## Ge3 Nb3 O14 (110) (space group P-1), on: anion
r²SCAN results
E$_{ads}$(H) on an anion: -2.82 eV

## Er1 Ga6 (space group P4/nbm)
r²SCAN results
average volume per atom: 18.6 A^3/atom

## B2 C2 Ca1 (space group Pbam)
HSE06 results
ρ: 2.61 g/cm³
signed distance to the hull of all other phases (positive above): 84 meV per atom

## F4 In2 O2 (space group C2/m)
r2SCAN+rVV10 results
average volume per atom: 13.2 A^3/atom

## Na2 S12 Zn11 (space group P-3m1)
r2SCAN+rVV10 results
ρ: 3.95 g/cm³
signed distance to the hull of all other phases (positive above): 38 meV per atom
E$_{coh}$: 3.29 eV/atom

## Rh1 Sr1 (221) (space group Pm-3m)
r²SCAN results
E$_{surf}$: 0.36 J m-2

## Co3 Nb1 Si3 Ta2 (001) (space group Imm2), treated as non-magnetic
r²SCAN results
remark: may be polar
E$_{surf}$: 3.04 J m-2

## La2YTaO7 (space group Cmcm)
PBEsol results
ρ: 7.07 g/cm³
signed distance to the hull of all other phases (positive above): 73 meV per atom

## Au1 Pd1 Y3 (space group Pmc2$_{1}$)
r²SCAN results
average volume per atom: 24.8 A^3/atom

## B1 Be2 N4 P1 (space group I-4)
r2SCANh results
net spin moment: 0.00 μ_B/atom

## Al1 Ba2 O5 Sc1 (space group P6$_{3}$/mmc)
HSE06 results
calculated band gap E$_{g}$: 3.74 eV

## Cd7 Cu1 In1 Mg23 O32 (110) (space group Cm)
r²SCAN results
E$_{surf}$: 1.21 J m-2

## WGe2 (space group I4/mmm)
r²SCAN results
average volume per atom: 15.1 A^3/atom

## Ge2 Si1 Zr6 (space group P-62m)
r²SCAN results
signed distance to the hull of all other phases (positive above): 20 meV per atom
DOS at the Fermi level: 0.48 per eV per atom

## N2 Ni1 W1 (0001) (space group P6$_{3}$/mmc)
r²SCAN results
E$_{vac}$ − E$_{F}$: 4.81 eV

## Sr2Si5N8 (space group Cc)
r²SCAN results
average volume per atom: 12.5 A^3/atom

## Mg32 S6 Se25 Te1 (21-30) (space group P3m1)
r²SCAN results
E$_{surf}$: 0.53 J m-2

## Ca1 Pa1 Sb2 (100) (space group I4$_{1}$/amd)
r²SCAN results
E$_{surf}$: 0.56 J m-2

## Mg2 Rh2 Sr1 (space group I4/mmm), elements: metals
r²SCAN results
minimum swap energy ΔE$_{swap}$ over pairs of unlike atoms: 0.75 eV

## In1 Rh12 Sb10 Se13 (10-11) (space group P3)
r2SCAN+rVV10 results
E$_{surf}$: 1.11 J m-2

## WO3 (space group P-3)
r²SCAN results
average volume per atom: 21.5 A^3/atom
measured: WO3 (P21/c): volume = 13.24 Å³/atom (diffraction)

## As18 Sn7 (space group R-3m)
r2SCAN+rVV10 results
average volume per atom: 25.3 A^3/atom

## C4 Pb3 Zr6 (space group P-6m2)
PBEsol results
net spin moment: 0.00 μ_B/atom

## Cr8 O24 Y7 (space group Pm)
r²SCAN results
shear modulus: 94 GPa
Young's modulus (Y): 244 GPa

## Al2 Ge3 P8 Zn3 (space group I-43m)
r2SCAN+rVV10 results
net spin moment: 0.00 μ_B/atom

## Mn2Ir2Au2Al (space group I4/mmm)
r²SCAN results
ρ: 14.49 g/cm³
E$_{coh}$: 4.98 eV/atom
DOS at the Fermi level: 0.285 per eV per atom

## Al1 Hf2 Pt2 Sb1 (101) (space group P-4m2)
r²SCAN results
E$_{surf}$: 1.69 J m-2

## LaPd4AuSi (space group P4/mmm)
r2SCAN, harmonic results
softest optical mode frequency at the Γ point (r2SCAN, negative for an unstable mode): 68 1/cm
largest vibrational wavenumber at the Brillouin-zone centre (r2SCAN, LO shift omitted): 299 1/cm
ω$_{min}$ at cell-doubling q-points (r2SCAN, negative if imaginary): 27 1/cm
r2SCAN most negative phonon frequency (0 if no imaginary modes): 0 1/cm
maximum phonon frequency (r2SCAN): 314 1/cm
phonon DOS centroid (r2SCAN): 135 1/cm

## Ga2 Ge1 Ni2 (space group P6$_{3}$/mmc)
r²SCAN results
net spin moment: 0.00 μ_B/atom

## Y5Cu4Sb3 (space group P-3m1), compare: mixture
RPBE results
V$_{0}$ (RPBE): 24.93 A^3/atom
ΔE$_{f}$ (RPBE): -0.679 eV/atom

## N4 Ta1 Zr3 (space group P4/mmm), neutral N vacancy defect (v$_{\mathrm{N}}$)
PBEsol results
change in net spin moment caused by a single vacancy: 0.00 μ_B

## Ga1 S2 Y1 (space group R-3m)
DD-r2SCANH with spin-orbit coupling results
calculated band gap E$_{g}$: 1.79 eV